According to r2SCAN, CdZnS2 [P3m1] has an electron effective mass of 0.19 m_0.

At the PBEsol level, L12 Fe3Ni [#221] shows an incompressibility of 181 GPa.

At the PW91 level, Pb2ZrTiO6 (lead zirconate titanate 50/50) [#87] shows a calculated direct band gap of 2.268 eV.

According to rev-vdW-DF2, GeO4Zn3 [#160] has a cell volume per atom of 13 Å³ per atom.

According to r2SCAN, cubic cesium hexaiodozirconate has a cell volume per atom of 46 Å³ per atom.

At the SevenNet-0 (machine-learned potential) level, CIn2S [#160] shows an incompressibility of 74 GPa.

At the PBEsol level, O8RhSbSr4 [#12] shows a cell volume per atom of 14 Å³ per atom.

According to PET-OMAD-S (machine-learned potential), the indium gallium aluminum arsenide In4GaAlAs6 [#156] has a c44 of 23.14 GPa, a Poisson's ratio (Voigt–Reuss–Hill average) of 0.289, an empirical Vickers hardness estimate of 4.142 GPa, a longitudinal sound speed in the polycrystalline material of 4.188 km/s, a shear sound speed (polycrystalline) of 2.283 km/s and a Debye temperature ΘD from the average sound velocity of 254.5 K.

According to PBE, Hf2ZrTiO8 [Pmm2] (-1.5% uniaxial strain along [100]) has a cell volume per atom of 14 Å³ per atom.

According to PBE, Zr3TiO8 [I-42m] (+1.5% biaxial strain in the (001) plane) has a calculated electronic band gap of 3.3 eV.

When NiS (P63/mmc) is measured, the formation enthalpy is -92.8 kJ/mol, or -0.481 eV/atom (NiAs type, 298 K). At the LDA level, α-NiS [P63/mmc] (remark: doubtful: it includes the strain energy of another functional's geometry) shows an E_f of -0.5 eV atom⁻¹.

According to PBE, SnSiO4 [I41/amd] has a cell volume per atom of 11 Å³ per atom.

According to r2SCAN, LaLuO3 (lanthanum lutetium oxide) [#156] (+2% [0001] uniaxial strain, lateral dimensions fixed) has an E_strained − E_unstrained of 2.212 meV/atom and a uniaxial stress (+ tensile, − compressive) of 2.998 GPa.

According to optB86b-vdW, the zirconium molybdenum nitride ZrMoN2 [#164] (ε_biax = +3% in the (11-20) plane, all other strains zero) (remark: doubtful) has a mean Fermi speed of 3.194 10⁵ m/s.

According to PBE, CsH6KO6Sn [#146] (under biaxial strain of +2% in the (0001) plane) has a cell volume per atom of 12 Å³ per atom.

According to PBE, O5SiW [#107] has an E_f of -2.2 eV atom⁻¹.

At the PET-OMAD-S (machine-learned potential) level, intermetallic Li2PbIn [#123] shows an E_f of -0.3 eV atom⁻¹.

According to PBEsol, MgAgAuSn [F-43m] has a N(E) within ~0.2 eV of EF of 0.304 states/eV per atom.

At the PET-OMat-S+D3(BJ) (machine-learned potential) level, LiGaCl4 (lithium tetrachlorogallate) [#12] (+3% [010] uniaxial strain) shows a cell volume per atom of 21 Å³ per atom.

According to PET-OMat-S (machine-learned potential), intermetallic CoAgCu2 [#166] has a modulus of rigidity (Hill average) of 44.01 GPa, a VRH Young's modulus of 118.8 GPa, a c11 of 216.9 GPa, a c12 of 110.9 GPa, a c13 of 80.54 GPa and a c33 of 211.0 GPa.

Experimentally, PtAs2 (Pa-3) has a bulk modulus of 224 GPa (cubic pyrite, powder, synchrotron X-ray diffraction in diamond anvil cell). At the SevenNet-0 (machine-learned potential) level, pyrite-type platinum diarsenide shows an incompressibility of 133 GPa.

At the PBEsol level, Mn2PbSb [#187] shows a N(E) within ~0.2 eV of EF of 0.549 states/eV per atom, a mean Fermi speed of 4.827 10⁵ m/s, a spin polarization near EF of -11.62 % and a max. atomic spin moment ms of 3.298 μB.

At the PET-MAD-S 1.6 (machine-learned potential) level, intermetallic Sr2Hg4CdIn [#166] shows an E_f of -0.4 eV atom⁻¹.

Experiment gives BN (F-43m) a volume of 5.91 Å³/atom (diffraction). According to rev-vdW-DF2, BN (boron nitride) [#42] has a cell volume per atom of 9 Å³ per atom.